Crystal & Symmetry & System & Theory & Remark & Result & measured \\
\hline
BaMg$_{2}$PtSi & I4mm & - & HSE06 & - & D(E) averaged from about 0.2 eV below to about 0.2 eV above E$_{F}$ 0.331 states/eV per atom & - \\
Ag2CuGeS4 & I-4 & - & HSE06 & - & softest optical mode frequency at q = 0 (negative if unstable) 49.81 1/cm & - \\
Ta5W3 & Cmmm & - & PBEsol & - & softest optical mode frequency at q = 0 (negative if unstable) 122.8 1/cm; electron-phonon coupling strength λ 0.548; electronic MFP λ$_{e}$ (T = 300 K) 6.929 nm & - \\
anti-CdI2-type dititanium oxide & P$\bar{3}$m1 & under uniaxial strain of +2% in the [1$\bar{1}$00] direction & PBEsol+DMFT & - & highest long-lived on-site d-electron moment in the paramagnetic (PM) phase 0.078 μB; largest unscreened (instantaneous) d-shell local moment 1.576 μB; quasi-particle mass in units of the bare band mass 1.224 & - \\
BaCu$_{2}$Si & R$\bar{3}$m & - & r²SCAN & - & resistivity–mean free path product in the basal plane 13.63 10⁻¹⁶ Ω m²; (ρλ)_c 35.30 10⁻¹⁶ Ω m² & - \\
Co$_{2}$Si$_{2}$Ge & P$\bar{3}$m1 & - & PBEsol & without LO-TO splitting & top zone-centre optical mode 409 1/cm & - \\
Fr$_{2}$CsAgF$_{6}$ & Fm$\bar{3}$m & - & PET-MAD-S 1.6 (machine-learned potential) & without LO-TO splitting & top zone-centre optical mode 446 1/cm & - \\
MnPd$_{2}$PtO$_{6}$ & Cmmm & (001) biaxial strain, ε = +0.75% & HSE06 & - & magnetic moment per atom 0.50 μ_B/atom & - \\
InGa5NPBi4 & Pmm2 & on the lattice of InGa5NPSb4 & PBEsol & without LO-TO splitting & top zone-centre optical mode 598 1/cm & - \\
VHf$_{2}$NbC$_{4}$ & Cmmm & - & PET-MAD-S 1.6 (machine-learned potential) & - & polycrystalline shear modulus in the Voigt-Reuss-Hill approximation 166.2 GPa; Young's modulus (Voigt–Reuss–Hill average) 406.1 GPa; Poisson's ratio (Voigt–Reuss–Hill average) 0.222; longitudinal sound speed in the polycrystalline material 6.788 km/s; S-wave velocity of the polycrystalline material 4.060 km/s; Debye temperature (elastic) 596.1 K & - \\
gallium & R$\bar{3}$m & - & LDA & - & V/N 21.1 Å3/atom & Ga (Cmcm): volume 18.68 Å³/atom (257 K, diffraction) \\
HfTeH$_{2}$ & R3m & - & TM & - & ΔH$_{f}$ -0.62 eV/atom & - \\
Ta2Al3Sn & Fmmm & - & r²SCAN & - & volumetric mass density 7.160 g/cm³; average nearest-neighbour interatomic distance 2.779 angstrom; lattice parameter a 5.635 angstrom; unit cell dimension b 9.511 angstrom; lattice parameter c 9.720 angstrom; mean interatomic distance between tin and its 15 nearest neighbouring atoms 3.503 angstrom & - \\
F$_6$NaRu & R$\bar{3}$ & -0.5% biaxial strain in the (0001) plane & PBEsol & doubtful: it relaxed to a cell whose proportions differ from the given one's by over 8%; without LO-TO splitting & top zone-centre optical mode 652 1/cm & - \\
In$_{4}$Ga$_{2}$Sb$_{5}$As & P3m1 & - & PBEsol+D3 & - & V/N 31.3 Å3/atom & - \\
YNbS$_{4}$ & C2/c & - & LDA & - & calculated minimum vertical band gap 0.435 eV & - \\